Calculated properties

formula  symmetry  system  theory  remark  result  lab value
Rb3K3Hg3Te2Se  Imm2  -  GGA-PBEsol  -  mean electronic relative permittivity 6.702; long-wavelength refractive index (mean over directions) 2.589  -
KLiO  Cmce  +2.25% shear strain between [100] and [010]  N12  -  mean electronic relative permittivity 2.964; long-wavelength refractive index (mean over directions) 1.722  -
Al$_2$AsSb  P$\bar{4}$m2  -  GAM  doubtful  mean electronic relative permittivity 11.37; long-wavelength refractive index (mean over directions) 3.372  -
Ag3InGa2S6  C2/m  -  GGA-PBEsol  doubtful: it relaxed to a cell whose proportions differ from the given one's by over 8%  mean electronic relative permittivity 8.199; long-wavelength refractive index (mean over directions) 2.863  -
Na$_3$TaSe$_4$  I$\bar{4}$2m  at 3 GPa  r²SCAN+D3(BJ)-ATM  -  mean electronic relative permittivity 3.896; long-wavelength refractive index (mean over directions) 1.974; birefringence (extraordinary less ordinary index) -0.019  -
Ca$_5$Mg$_3$Si$_4$  P$\bar{4}$3m  -  GGA-PBEsol  doubtful  mean electronic relative permittivity 13.29; mean lattice thermal conductivity at 300 K 3.827 W/(m K); mean lattice thermal conductivity at 300 K with a single isotope of each element 3.869 W/(m K); long-wavelength refractive index (mean over directions) 3.645  -
Rb4Au4SeS3  Imm2  -  GGA-PBEsol  -  mean electronic relative permittivity 4.686; long-wavelength refractive index (mean over directions) 2.165  -
chalcopyrite MgSiP$_2$  I$\bar{4}$2d  +1.5% shear strain between [100] and [001]  r²SCAN+D4  -  mean electronic relative permittivity 7.719; long-wavelength refractive index (mean over directions) 2.778  unstrained MgSiP2 (I-42d): electronic permittivity = 7.622 (single crystal, along c, ellipsometry)